When Au1 Br1 S2 [#20] is calculated with PET-OMat-S+D3(BJ) (machine-learned potential), the G_Hill is 8.22 GPa, the polycrystalline Young's modulus (Hill) is 21.41 GPa and the VRH Poisson's ratio is 0.302.

We ran HSE06 hybrid DFT on Al1 Ga1 La4 Ru4 [#5] (+2.4% biaxial strain in the (100) plane, other dimensions held) and found that its average DOS within approximately ±0.2 eV of the Fermi level is 0.302 states/eV per atom, its strain energy per atom is 14.01 meV/atom and its mean in-plane normal stress in the tension-positive convention is 4.024 GPa.

When rock-salt InN [Fm-3m] (-2.4% biaxial strain in the (001) plane) is calculated with r2SCAN meta-GGA, the cell volume per atom is 12.3 Å^3/atom. As measured, unstrained InN (P63mc) has a volume of 15.39 Å³/atom (diffraction).

When As1 Ba2 Ge1 Pd6 [#166] is calculated with DFT (PBEsol), the average DOS within approximately ±0.2 eV of the Fermi level is 0.413 states/eV per atom, the G_Hill is 26.09 GPa, the polycrystalline Young's modulus (Hill) is 71.87 GPa, the elastic stiffness c11 is 147.6 GPa, the elastic stiffness c12 is 74.40 GPa and the elastic stiffness c13 is 76.19 GPa.

When C4 Ti2 V1 Zr1 [#12] (-1.2% biaxial strain in the (001) plane) is calculated with revTPSS (remark: doubtful: the average over energy may be far from the value at the Fermi level itself, and can even change the other way), the average DOS within approximately ±0.2 eV of the Fermi level is 0.283 states/eV per atom.

We ran Hartree-Fock on O2 Sn1 [#122] and found that its bulk modulus B is 16 GPa. Experimentally, O2 Sn1 (P42/mnm) has a bulk modulus of 212.3 GPa (adiabatic).

When Ge1 Rh4 Sc2 Sn1 [#129] is calculated with PET-OMat-S (machine-learned potential) (remark: without LO-TO splitting), the maximum zone-center phonon frequency (no LO-TO splitting) is 291 cm⁻¹.

We ran DFT-LDA on CsGeS3 [P-1] (remark: doubtful: it includes the strain energy of another functional's geometry) and found that its formation energy per atom is -0.87 eV/atom.

We ran CHGNet 0.3.0 (machine-learned potential) on Mo1 O6 Sr3 [#14] (-1% biaxial strain in the (100) plane) and found that its cell volume per atom is 15.1 Å^3/atom.

We ran DFT (PBEsol) on Ni7 Rh1 [#225] and found that its bulk modulus B is 230 GPa.

When ZrSeTe [I212121] is calculated with HSE06 hybrid DFT, the strong optical absorption onset E_onset at 10 μm⁻¹ is 2.342 eV, the reflectivity at 589 nm is 26.19 %, the refractive index at a wavelength of 589 nm is 3.092, the imaginary part of the refractive index at 589 nm is 0.115, the refractive index at a wavelength of 193 nm is 1.427 and the imaginary part of the refractive index at 193 nm is 1.297.

When Li2 Pb1 S2 Se2 Sn1 [#111] (P2 order with 67% unlike pairs) is calculated with HSE06 hybrid DFT, the cell volume per atom is 23.9 Å^3/atom.